Within PET-MAD-S 1.6 (machine-learned potential), GeHf2C2Sn [I-4m2] (remark: doubtful: it relaxed to a cell whose proportions differ from the given one's by over 8%) is found to have a lowest zone-center optical phonon frequency (negative if imaginary) of 25.51 cm^-1.
Within optB88-vdW, SrC₆ [Pm3̄m] is found to have a volume per atom of 11.7 Å³ per atom.
Y4Zn4AlPb [P4/m] (-0.8% biaxial strain in the (100) plane) was studied in r2SCAN, where its density of states N(E) averaged over approximately EF ± 0.2 eV equals 0.537 states/eV per atom, its strain energy per atom equals 1.347 meV atom⁻¹ and its half-trace of the in-plane stress tensor (compression negative) equals -1.204 GPa.
Cd₂HgSSe₂ [Cm] was studied in HSE06, where its volume per atom equals 27.9 Å³ per atom.
Within PET-MAD-S 1.6 (machine-learned potential), Zn2OS [I-42d] is found to have a lowest zone-center optical phonon frequency (negative if imaginary) of 101.3 cm^-1.
Within r2SCAN, Zr5Ta [P-62m] is found to have a density of 7.846 g/cm³, a nearest-neighbor distance averaged over all atoms of 3.089 Å, a lattice parameter a of 5.525 Å, a unit cell dimension c of 5.100 Å and an avg. NN distance at the Zr site (12 neighbors) of 3.174 Å.
carbon dioxide [Pbcn] (at 4.5 GPa) was studied in CHGNet 0.3.0+D3(BJ) (machine-learned potential) (remark: without LO-TO splitting), where its highest optical phonon frequency at Γ equals 2347 cm^-1. As measured, CO2 (alpha-CO2 (cubic), Pa-3) has a highest zone-centre phonon of 2344 cm⁻¹ (film, 65 K, infrared transmission spectroscopy).
Within MACE-MPA-0 (machine-learned potential), In₂Ru₈TiSc₅ [P2/m] is found to have an isotropic shear modulus μ (Hill approximation) of 66.14 GPa, a polycrystalline Young's modulus (Hill) of 172.4 GPa, a ν_VRH of 0.303, a polycrystalline longitudinal elastic wave velocity vl of 5.314 km/s, a polycrystalline shear wave velocity of 2.825 km/s and a Debye temperature from elastic constants of 369.8 K.
B2 FeRh [Pm3̄m] (in the RhGa lattice) was studied in LDA, where its net magnetic moment μ equals 2.06 μB/atom. Experiment gives unstrained FeRh (CsCl-type, Pm-3m) a saturation moment per atom of 1.85 μB (polycrystal, 52.0 at.% Rh; high-temperature ferromagnetic phase, extrapolated to 0 K, magnetization).
Within TASK, fcc argon (remark: doubtful) is found to have a directionally averaged hole effective mass (harmonic mean) of 4.316 m₀.
Within HSE12, Co₂TaB₄ [Immm] is found to have a calculated Eg of 0.00 eV.
CoRu₃NbTa₃ [Amm2] was studied in MACE-MPA-0 (machine-learned potential), where its lowest zone-center optical phonon frequency (negative if imaginary) equals 50.11 cm^-1.
Pt₁₅Fe₄Mn [P4/mmm] was studied in PET-OMat-S (machine-learned potential) (remark: without LO-TO splitting), where its highest optical phonon frequency at Γ equals 199 cm^-1.
Within MS1, Mn6ZnGeN2 [P4/mmm] (remark: doubtful: the cell isn't fully relaxed) is found to have a net magnetic moment μ of 1.86 μB/atom.
Within PBEsol, GaYN₂ [P3m1] (remark: without LO-TO splitting) is found to have a highest optical phonon frequency at Γ of 679 cm^-1.
AlAu₂Zr [P6₃/mmc] (biaxially strained by -1.6% in the (0001) plane) was studied in r2SCAN, where its density of states N(E) averaged over approximately EF ± 0.2 eV equals 0.546 states/eV per atom, its strain energy per atom equals 7.153 meV atom⁻¹ and its half-trace of the in-plane stress tensor (compression negative) equals -3.680 GPa.
CaBa₃Te₂Se₂ [Cmmm] was studied in HSE06, where its lattice parameter a equals 9.534 Å, its unit cell dimension b equals 13.25 Å, its unit cell dimension c equals 4.775 Å, its density equals 4.764 g/cm³ and its nearest-neighbor distance averaged over all atoms equals 3.274 Å.
Within HSE06, potassium metaaluminate [P6₃/mmc] is found to have a calculated minimum vertical band gap of 6.403 eV.
PbSnBeMgP₄ [I4̄] was studied in PET-OMAD-S+D3(BJ) (machine-learned potential), where its volume per atom equals 21.9 Å³ per atom.
V₅Te₂ [I4/mmm] was studied in r2SCAN+D3(BJ), where its density of states N(E) averaged over approximately EF ± 0.2 eV equals 0.912 states/eV per atom.
Within r2SCAN, AuPd₃Ta₄ [Pm] is found to have an avg. NN distance at the Ta site (7 neighbors) of 2.783 Å.
lead tungsten oxide [I4₁/amd] was studied in vdW-DF2, where its compression modulus equals 62 GPa. In the lab, PbWO4 (I41/a) shows a bulk modulus of 64 GPa (single crystal, high-pressure single-crystal X-ray diffraction).
Ta2GaC [P63/mmc] (at 15 GPa) was studied in HSE06, where its calculated Eg equals 0.00 eV.
ordered Hg₀.₆Cd₀.₄S [R3m] (in the Hg₃Zn₂S₅ lattice) was studied in HSE06, where its calculated minimum vertical band gap equals 1.047 eV.
La2Ir3CuGa4 [P-4m2] was studied in HSE06, where its volume per atom equals 18.9 Å³ per atom.
Ta5Sb [P2/m] was studied in SCAN (remark: doubtful: it includes the strain energy of another functional's geometry), where its formation energy from the elements equals -0.08 eV/atom.
CoBi2CrO6 [P-1] was studied in PBE+U, where its maximum atom-resolved spin moment equals 3.040 Bohr magnetons.
Fe2Rh2Pd3 [R3m] was studied in r2SCAN, where its density of states N(E) averaged over approximately EF ± 0.2 eV equals 0.914 states/eV per atom, its spin polarization ratio near the Fermi energy equals -28.45 % and its maximum atom-resolved spin moment equals 3.329 Bohr magnetons.
Within PBEsol, ordered In₀.₅Al₀.₅S [Cm] (remark: doubtful) is found to have a low-frequency dielectric constant of 26.8.
Ti₄Sr₃BaO₁₂ [Amm2] (in the BaSr₃Zr₄O₁₂ lattice) was studied in r2SCAN, where its electron effective mass m* equals 0.81 m₀.
Cr₄CP₃ [C2] (at 8 GPa) was studied in r2SCAN, where its density of states N(E) averaged over approximately EF ± 0.4 eV equals 0.581 states/eV per atom.
GaIn₃P₂As₂ [Amm2] was studied in MACE-MPA-0 (machine-learned potential), where its volume per atom equals 26.7 Å³ per atom.